We ran r2SCAN on the La-Rh-Ag-Sn compound La$_{2}$Rh$_{4}$AgSn$_{3}$ in P$\bar{4}$m2 and found that its mean atomic volume is 21.4 Å³/atom.
We ran r2SCAN on LiGeS in P$\bar{3}$m1 and found that its mean atomic volume is 20.2 Å³/atom.
We ran r2SCAN on FeMnSc$_{2}$Ge$_{2}$C in Cm and found that its mean atomic volume is 14.9 Å³/atom.
We ran r2SCAN on the Sc-Zr compound Sc$_{2}$Zr$_{3}$ in R$\bar{3}$m and found that its mean atomic volume is 23.8 Å³/atom.
When Ca$_{2}$PF in Pmmn is calculated with r2SCAN, the mean atomic volume is 21.2 Å³/atom.
We ran r2SCAN on the La-Rh-Zn compound LaRh$_{2}$Zn$_{9}$ in I4$_{1}$/amd and found that its mean atomic volume is 15.8 Å³/atom.
We ran r2SCAN on Ni$_{4}$Y$_{2}$GeAs$_{3}$ in P$\bar{4}$m2 and found that its mean atomic volume is 15.8 Å³/atom.
We ran r²SCAN+rVV10 on OsCs$_{2}$Br$_{5}$Cl in I4mm and found that its mean atomic volume is 32.5 Å³/atom.
We ran r2SCAN on the copper osmium chloride Cu$_{3}$OsCl$_{8}$ in C222 and found that its mean atomic volume is 21.1 Å³/atom.
We ran r2SCAN on B2SO6 in Ibam and found that its mean atomic volume is 9.6 Å³/atom.
In the lab, SnS (Pnma) shows a volume of 24.19 Å³/atom (diffraction). When the tin sulfide SnS in Amm2 is calculated with r²SCAN+rVV10, the mean atomic volume is 25.6 Å³/atom.
When ScHf4In in Cmmm is calculated with r2SCAN, the mean atomic volume is 22.5 Å³/atom.
When the lanthanum nickel carbide La$_{4}$Ni$_{13}$C$_{4}$ in Cmmm is calculated with r2SCAN, the mean atomic volume is 13.6 Å³/atom.
We ran r2SCAN on the Y-Ni-Zn compound Y$_{2}$NiZn$_{2}$ in C2/m and found that its mean atomic volume is 20.2 Å³/atom.
When the Ba-Ru-Cu-Ga compound Ba$_{2}$RuCuGa$_{6}$ in R$\bar{3}$m is calculated with r2SCAN, the mean atomic volume is 22.0 Å³/atom.
When BaPdF5 in P-1 is calculated with r2SCAN, the mean atomic volume is 14.8 Å³/atom.
Experiment gives LaScO3 (Pnma) a volume of 13.31 Å³/atom (diffraction). We ran r2SCAN on the lanthanum scandium oxide LaScO$_{3}$ in P6$_{3}$/mmc and found that its mean atomic volume is 15.1 Å³/atom.
When the Er-Ni-Sn compound Er$_{2}$Ni$_{2}$Sn in P4/mbm is calculated with r2SCAN, the mean atomic volume is 19.0 Å³/atom.
When KPdH2Cl8 in P-1 is calculated with r²SCAN+rVV10, the mean atomic volume is 23.0 Å³/atom.
We ran r2SCAN on the thorium niobium nitride Th$_{3}$NbN$_{6}$ in Cmc2$_{1}$ and found that its mean atomic volume is 16.2 Å³/atom.
We ran r2SCAN on the cobalt palladium sulfide Co$_{5}$PdS$_{8}$ in F$\bar{4}$3m and found that its mean atomic volume is 15.2 Å³/atom.
When K5H3S5O14 (C2/m) is measured, the volume is 15.94 Å³/atom (diffraction). When K$_{5}$H$_{3}$S$_{5}$O$_{14}$ in C2/m is calculated with r2SCAN, the mean atomic volume is 15.8 Å³/atom.
We ran r²SCAN+U on the calcium manganese niobium oxide Ca$_{2}$MnNbO$_{6}$ in P2$_{1}$/c and found that its mean atomic volume is 11.7 Å³/atom.
When the Nb-Zn compound Nb$_{3}$Zn in Pm$\bar{3}$n is calculated with r2SCAN, the mean atomic volume is 17.1 Å³/atom.
When the Ca-Au-Zn compound Ca$_{3}$AuZn in C2/m is calculated with r2SCAN, the mean atomic volume is 29.3 Å³/atom.
We ran r2SCAN on the La-Pd-Pt compound La$_{3}$PdPt$_{3}$ in Imm2 and found that its mean atomic volume is 24.4 Å³/atom.
As measured, CuN2H6Cl2 (Cmcm) has a volume of 10.67 Å³/atom (diffraction). When CuN$_{2}$H$_{6}$Cl$_{2}$ in Cmcm is calculated with r²SCAN+U+rVV10, the mean atomic volume is 10.5 Å³/atom.
We ran r2SCAN on La$_{2}$OS$_{2}$ in Cmc2$_{1}$ and found that its mean atomic volume is 23.2 Å³/atom.
We ran r2SCAN on Y$_{5}$SbP$_{4}$ in R$\bar{3}$m and found that its mean atomic volume is 24.1 Å³/atom.
In the lab, (C2H6OS)(CHBr3) (Cc) shows a volume of 15.42 Å³/atom (225 K, diffraction). When (C$_{2}$H$_{6}$OS)(CHBr$_{3}$) in Cc is calculated with r²SCAN+rVV10, the mean atomic volume is 14.2 Å³/atom.
We ran r2SCAN on the lithium lanthanum sulfide LiLaS$_{2}$ in P2$_{1}$/c and found that its mean atomic volume is 22.0 Å³/atom.
We ran r2SCAN on the Hf-Zr-Bi compound HfZrBi in I4mm and found that its mean atomic volume is 23.2 Å³/atom.